r²SCAN+rVV10 with HSE06 band edges run on P6₃mc GaN(101̄0)/Cmc2₁ Si₂N₂O(110) heterojunction finished: valence-band offset (GaN minus Si₂N₂O) = 0.358 eV, conduction-band offset (GaN minus Si₂N₂O) = -3.09 eV
r²SCAN+rVV10 with HSE06 band edges run on Fd3̄m La₂Hf₂O₇(110)/Cc Cu₂SnS₃(010) heterojunction finished: valence-band offset (La₂Hf₂O₇ minus Cu₂SnS₃) = -2.18 eV, conduction-band offset (La₂Hf₂O₇ minus Cu₂SnS₃) = 3.12 eV
DFT-r2SCAN run on AlTi₂N MAX phase finished: shear modulus = 130 GPa, E-modulus = 311 GPa [observed: shear modulus 112 GPa (ultrasonic pulse echo), Young's modulus 285 GPa (211 MAX phase)]
r²SCAN+rVV10 with HSE06 band edges run on Fd-3m LiZn(100) on R-3c GaBO3(10-11) (remark: this method failed a lab check: a barrier's change between two metals on one substrate) finished: Schottky barrier Φ_n = 0.891 eV, Schottky barrier Φ_p = 5.42 eV